First-principles data

| compound | symmetry | case | theory | computed band gap [eV] | lab value |
|---|---|---|---|---|---|
| Zr2SOH2Br2 | Pm | - | GW (G0W0 from r2SCAN) | 3.76 | - |
| rhombohedral Sc4Ir2Rh | R-3m | - | HSE12s | 0.00 | - |
| tetragonal Ir2PdGa3 (101) surface | P4/mmm | 11.2 Å slab | HSE06 hybrid DFT | 0.00 | - |
| CsAgBr2 | - | (100) thin film, thickness: approx. 10 Å | HSE06 hybrid DFT | 3.41 | - |
| monoclinic NbSe2I2 | C2/m | - | HSE06+D3 | 1.83 | - |
| tetragonal Zr4NiZn3 (110) surface | P4/mmm | 11.5 Å slab | DFT (PBEsol) | 0.00 | - |
| hexagonal Ti4AlGeN2 (11-20) surface | P-6m2 | 4.5 Å slab | HISS | 0.00 | - |
| monoclinic Rb2MoO2S2 | C2/c | - | DFT (PBEsol) | 2.14 | - |
| monoclinic V2Sn3S10 | C2/m | - | PBEsol+DMFT | 0.00 | - |
| SbSeS | Cm | - | HSE06+D3 | 1.48 | - |
| tetragonal YTaGe | P4/nmm | - | HSE06 hybrid DFT | 0.00 | - |
| γ-ZrH | P42/mmc | (101) surface, 5.4 Å film | r2SCAN meta-GGA | 0.00 | - |
| monoclinic Sn3S3Se2Te | Cm | - | HSE12s+SOC | 0.54 | - |
| orthorhombic Ag2Se (010) surface | Pnma | 7.2 Å slab | HSE06 hybrid DFT | 0.66 | bulk Ag2Se (P212121): band gap 0.08 eV (293 K) |
| orthorhombic Cs2CuAgO2 | Fmmm | - | DFT (PBEsol) | 1.11 | - |
| monoclinic CdAs2 | P21/c | - | HSEsol | 0.57 | CdAs2 (I4122): band gap 1.0 eV (298 K) |
| Sr2PbB3P3O15 | C2 | - | RS-DDH | 8.05 | - |
| trigonal CoAu2CuSn4 (11-20) surface | P3m1 | 6.2 Å slab | HSE06 hybrid DFT | 0.00 | - |
| tetragonal Pd2Ge (101) surface | I4/mmm | 13.3 Å slab | HSE06 hybrid DFT | 0.00 | - |
| orthorhombic In4GaN5 (100) surface | Imm2 | 5.2 Å slab | HSEsol | 1.35 | Ga0.2In0.8N (alloy, P63mc): band gap 0.98 eV (film, 10 K, photoluminescence) |
| InSeO3F | P-1 | (001) surface, 6.5 Å film | HSE06 hybrid DFT | 4.82 | - |
| tetragonal Mn3FePt2Al6 | I4mm | - | DFT (PBEsol) | 0.00 | - |
| cubic CaF2 (311) surface | Fm-3m | 8.2 Å slab | HSEsol | 7.39 | bulk CaF2 (fluorite, Fm-3m): band gap 12.0 eV |
| Heusler NbCo2Al (110) surface | - | 8.3 Å slab | r2SCAN meta-GGA | 0.00 | - |